First-principles data

sodium yttrium oxide [R-3m, #166] | r2SCAN meta-GGA | D_calc: 4.33 g/cm^3 | cohesive energy Ec: 5.76 eV per atom
Rb6Ba3P4S16 [P-4, #81] | r2SCAN+rVV10 | volume: 28.4 Å^3/atom
Si: silicon with 3 As added and 2 Si removed, in charge state +2, structure df7f8a | PBEsol | E − E_start: -0.68 eV
Ti4Nb2Ga2C5 [P-3m1, #164] | r2SCAN meta-GGA | total magnetic moment per atom: 0.00 μ_B/atom
RbYZnTe3 [Pnma] | HSE06 hybrid DFT | theoretical Eg: 2.05 eV
BeZnPoTe [Pmc2_1, #26] | r2SCAN+rVV10 | formation energy from the elements: -0.33 eV per atom
InGaTeO6 [P312, #149] | HSE06 hybrid DFT | theoretical direct band gap: 3.56 eV
crystal of germanium grown at 900 °C with gallium impurities at a density of 10^20.6 cm⁻³ | r2SCAN (remark: in holes, at the solubility limit) | common logarithm of the doping limit per cubic centimetre: 20.94
ZrSb [Cmcm, #63], (041) face | r2SCAN meta-GGA | specific surface energy: 1.12 J m-2
chalcopyrite magnesium silicon phosphide | r2SCAN+rVV10 | volume: 20.7 Å^3/atom; vs experiment: volume = 20.65 Å³/atom (diffraction)
RhF3 [R-3c], (11-26) surface | r2SCAN+rVV10 (remark: may be polar) | specific surface energy: 1.62 J m-2
KNi5TlS2 [P4/mmm, #123], (001) face, another cut, no spin | DFT (PBE) | specific surface energy: 0.58 J m-2
Cs5TeCl4 [I4/m, #87] | r2SCAN+rVV10 | D_calc: 4.24 g/cm^3 | formation energy with respect to competing phases: 45 meV/atom | cohesive energy Ec: 3.21 eV per atom
PtZnSi [P4/nmm, #129] | r2SCAN meta-GGA | formation energy from the elements: -0.49 eV per atom
Cs2Pd3Bi [R-3m, #166] | r2SCAN meta-GGA | total magnetic moment per atom: 0.00 μ_B/atom
Cu: the Cu(111) surface with 1 O and 1 Si added, structure 1805a2 | PBEsol | E − E_start: -0.27 eV
La4Sn3Sb8 [C2/m, #12], (40-1) face | r2SCAN+rVV10 | work function: 4.19 eV
NdNi4In [F-43m, #216], (110) face | RPBE (remark: on (110), C next to Nd and Ni, O to In, Nd and Ni) | RPBE dissociative adsorption energy of CO (adjacent fragments): 0.07 eV
Cs4Li3F7 [P321, #150] | DFT-LDA | formation energy from the elements: -2.93 eV per atom
BaCu2O2 [I4_1/amd, #141] | r2SCAN meta-GGA | total magnetic moment per atom: 0.00 μ_B/atom
NpGe2Si [P4/mmm] | r2SCAN meta-GGA | theoretical Eg: 0.00 eV
LiMgInF6 [P321, #150], (11-20) face, against: InP | HSE06, with the vacuum from r2SCAN+rVV10 | ionization potential from the HSE06 hybrid functional: 11.22 eV | electron affinity χ calculated with HSE06: 3.47 eV
Pt3PbH [Pm-3m, #221], (110) face | r2SCAN+rVV10 | specific surface energy: 0.14 J m-2
ordered Rb0.5K0.5I [Fm-3m, #225] | r2SCAN meta-GGA | volume: 41.6 Å^3/atom
Ta3BBi [Cmcm, #63], no spin | r2SCAN+rVV10 | volume: 17.7 Å^3/atom
rock salt thallium chloride [Fm-3m, #225] | r2SCAN+rVV10 | theoretical Eg: 2.51 eV; vs experiment: TlCl (cubic, Pm-3m): band gap = 3.2 eV
Th2Sb [I4/mmm] | DFT (PBE) | theoretical Eg: 0.00 eV
LaFe2Si2 [I4/mmm, #139], (001) face | RPBE | dissociation barrier of adsorbed NH3 (RPBE): 0.77 eV | dissociative adsorption barrier of gas-phase NH3 (RPBE): 0.37 eV | RPBE dissociative adsorption energy of NH3 (adjacent fragments): -0.37 eV | DFT-RPBE transition state energy for dissociative chemisorption of NH3: 0.37 eV | RPBE molecular adsorption energy of NH3: -0.41 eV
UReO6 [Pnma, #62] | r2SCAN meta-GGA | D_calc: 7.13 g/cm^3 | formation energy with respect to competing phases: 105 meV/atom | cohesive energy Ec: 6.15 eV per atom
bimetallic Pt/Ru(0001) surface subjected to −2% strain at a temperature of 220 °C | PBE | center of the d band: -2.86 eV | minimum energy change for swapping with a second-layer atom: 0.44 eV | ΔE for CO adsorption: -1.28 eV | ν(M–CO) of atop CO: 502 cm^-1 | C–O stretching wavenumber of CO adsorbed at a top site: 2072 cm^-1
ReAlSi [I4mm, #107] | r2SCAN meta-GGA | volume: 13.4 Å^3/atom
VW [Cmmm, #65], (111) face | r2SCAN+rVV10 | work function: 4.96 eV